Computed values

Compound; Space group; Theory; Remark; Volume [Å³ per atom]; expt.
orthorhombic W2Co4SiGe3; Amm2, No. 38; LDA; -; 13; -
tetragonal SiC; P42/mnm, No. 136; r²SCAN+D3(BJ); -; 11; SiC (R3m): volume = 10.36 Å³/atom (diffraction)
fluorite-type RaF2; -; HISS; -; 22; volume = 21.65 Å³/atom (diffraction)
rhombohedral SnLa2MgO6; R-3, No. 148; HSE06; -; 13; -
orthorhombic Ni2LiNa3K2O4; C222, No. 21; HISS; -; 15; -
rhombohedral AlCdSbSe; R3m, No. 160; PET-OMAD-S (machine-learned potential); -; 28; -
Ba4Mn3NiAs4N2; P1; PBEsol; doubtful; 20; -
tetragonal Bi2Ni2SrBa3O12; P-4m2, No. 115; PET-OMAD-S (machine-learned potential); -; 13; -
tetragonal Ru3TaSi2; P4/mmm, No. 123; PBEsol; -; 13; -
Fr2KAlCl6; Fm-3m; r²SCAN; -; 31; -
tetragonal HgPbCdMgSe4; I-4, No. 82; PBEsol; -; 30; -
orthorhombic IrMn3Hf4; Pmmm, No. 47; r²SCAN; -; 16; -